- AgIn<sub>2</sub>KSe<sub>2</sub> (space group P-3m1, no. 164): PBE N(E) within ~0.2 eV of E<sub>F</sub> 0.241 states/eV per atom, Hill shear modulus 14.94 GPa, E<sub>Hill</sub> 39.09 GPa, elastic constant C<sub>11</sub> 49.70 GPa, elastic constant C<sub>12</sub> 23.13 GPa, elastic constant C<sub>13</sub> 26.53 GPa
- rutile nickelous fluoride, Ga<sub>Ni</sub>, on 1 of 8 sublattice sites: PBEsol (remark: doubtful: the moment doesn't fit the electron count, so bands are partly filled on this k-mesh) total magnetic moment per cell 1.589 Bohr magnetons, largest local spin magnetic moment μ<sub>spin</sub> 1.562 Bohr magnetons
- GaIn<sub>7</sub>Se<sub>8</sub> (space group Pm, no. 6): PET-MAD-S 1.6+D3(BJ) (machine-learned potential) bulk modulus K 29 GPa
- Pd<sub>4</sub>S<sub>4</sub>Se<sub>3</sub>Te (space group P1, no. 1): PBEsol average distance between Te and its 3 nearest neighbours 2.517 Å
- PdPtSi<sub>2</sub>(010) surface (space group Pmc2<sub>1</sub>, no. 26), 6.1 Å thick: PBE E<sub>surf</sub> 1.8 J m-2
- PbSnSeTe (space group R3m), (11-20) surface, 8.8 Å film: TPSS (remark: doubtful: it includes the strain energy of another functional's geometry) E<sub>surf</sub> 0.2 J m-2
- IrSi<sub>2</sub>Ta(010) surface (space group Pmn2<sub>1</sub>, no. 31), 11.2 Å thick: PBEsol N(E) within ~0.2 eV of E<sub>F</sub> 0.629 states/eV per atom
- O<sub>4</sub>RuV(010) surface (space group P2<sub>1</sub>/c, no. 14), 4.7 Å thick: PBE (remark: doubtful: it includes the strain energy of another functional's geometry) E<sub>surf</sub> 0.8 J m-2
- Pb2ZrNbO6 (space group P4/m): PBEsol volumetric mass density 8.553 g/cm^3, mean NN distance 2.153 Å, lattice parameter a 5.714 Å, lattice parameter c 4.130 Å, average distance between Pb and its 8 nearest neighbours 2.754 Å
- In<sub>6</sub>SSe<sub>4</sub>Te (space group Cm, no. 8), sheet, 1L nanosheet: SevenNet-l3i5+D3(BJ) (machine-learned potential) formation energy per atom -0.4 eV per atom
- Au<sub>2</sub>CuSn<sub>3</sub> (space group P-3m1, no. 164): PBEsol N(E) within ~0.4 eV of E<sub>F</sub> 0.344 states/eV per atom
- Cs2SiF6 (space group Fm-3m), (110) surface, 9.4 Å film: HSE06@PBE ionization energy 9.6 eV
- alpha-platinic oxide (space group P-3m1, no. 164), Cl<sub>O</sub>, on 1 of 18 sublattice sites: LDA (remark: doubtful: it includes the strain energy of another functional's geometry) energy of substitution 2.1 eV
- D022 titanium trialuminide(100) surface, 5.7 Å thick: SevenNet-l3i5 (machine-learned potential) E<sub>surf</sub> 1.6 J m-2
- N<sub>4</sub>Nb<sub>3</sub>Ta(100) surface (space group Imm2, no. 44), 7.3 Å thick: PBEsol mean NN distance 2.129 Å, slab thickness between the outermost nuclei 5.696 Å, minimum interatomic distance 2.032 Å
- CoHfNiSi<sub>2</sub>(100) surface (space group I-4m2, no. 119), 3.7 Å thick: AM05 (remark: doubtful: the cells may differ in a second way, such as a distortion that only some of them made, so their differences needn't come from the stated change) N(E) within ~0.2 eV of E<sub>F</sub> 0.563 states/eV per atom
- Hf3Ti2N5 (space group R-3m): PBE N(E) within ~0.4 eV of E<sub>F</sub> 0.377 states/eV per atom
- SeTeW, neutral V<sub>Te</sub> in a sheet, 36-atom supercell: rev-vdW-DF2 (remark: doubtful) EA 4.5 eV
- GaInO<sub>3</sub>, (100) film, with a thickness of about 13 Å, orientation given in the ordered crystal's own axes: PBEsol EA 4.9 eV
- HfSiO4 (space group I41/amd), (110) surface, 4.7 Å film: PBEsol mean NN distance 1.727 Å, slab thickness between the outermost nuclei 4.225 Å, minimum interatomic distance 1.640 Å
- KLi<sub>2</sub>NaSe<sub>2</sub> (space group P4mm, no. 99), P<sub>Se</sub> (site 1 of 2), 25% P-doped, under +1% (001) epitaxial strain: r²SCAN total magnetic moment per cell 1 Bohr magnetons, largest local spin magnetic moment μ<sub>spin</sub> 0.268 Bohr magnetons
- GeSb2Te4 (space group R3m), sheet, 1 layer: vdW-DF-C09 (remark: doubtful) EA 4.3 eV
- KNaTaNbO6 (space group F-43m): PBE (remark: doubtful: the cell and its end members may not have kept one structure) K<sub>2</sub>TaNbO<sub>6</sub>–Na<sub>2</sub>TaNbO<sub>6</sub> mixing energy (Fm-3m endmembers as reference) 2.259 meV/atom
- copper (Cu), (111) surface, 6.2 Å thick: PBEsol E<sub>surf</sub> 1.7 J m-2; vs experimental value: Cu (Fm-3m): mean surface energy 1.7 J/m² (approximate, solid-vapour)
- HgSTeZn (space group Pmm2, no. 25), Sb<sub>Te</sub>, on 1 of 8 sublattice sites: r²SCAN lattice parameter a 4.110 Å, unit cell dimension b 4.296 Å, lattice parameter c 6.107 Å, average nearest-neighbor distance at the 4-coordinate dopant site 2.653 Å, relative change in mean atomic volume -0.285 %
- Al<sub>3</sub>CuNi(11-20) surface (space group P3m1, no. 156), 8.1 Å thick: PBE work function 4.6 eV
- silicon(IV) oxide (SiO<sub>2</sub>) (space group Cc, no. 9), (010) surface, 4.4 Å thick: PBE EA 2.9 eV; vs experimental value: SiO2 (amorphous): electron affinity 0.9 eV (300 K, approximate)
- MoS<sub>2</sub>Se<sub>2</sub>W (space group P3m1, no. 156), neutral V<sub>S</sub> (next to 3 W), 24-atom simulation cell, -1.5% equibiaxial strain parallel to (0001): HSEsol calculated largest eigenvalue gap in the neighborhood of the Fermi level 1.073 eV, calculated energy separation between the highest filled and lowest empty states 1.073 eV; vs experimental value: MoS2Se2W (alloy, P63/mmc): optical gap 1.74 eV (nanostructure, UV-Vis absorbance)
- ClMg<sub>6</sub>S<sub>5</sub>Se<sub>6</sub>Zn<sub>6</sub> (space group Cm, no. 8), near configuration: CHGNet 0.3.0+D3(BJ) (machine-learned potential) pair binding energy (negative = bound) 0.334 eV
- CGe<sub>3</sub>Si<sub>4</sub> (space group Amm2, no. 38), P<sub>Ge</sub> (site 2 of 2), on 1 of 12 sublattice sites: GFN1-xTB (tight binding) N(E) within ~0.4 eV of E<sub>F</sub> 0.120 states/eV per atom
- AgCNaO<sub>3</sub> (space group P6<sub>3</sub>/mmc, no. 194): HSE03 calculated bandgap 2.5 eV
- SSe<sub>3</sub>Sn<sub>2</sub> (space group Pm, no. 6), sheet, layer count 2: HSE06 calculated lowest direct bandgap 1.517 eV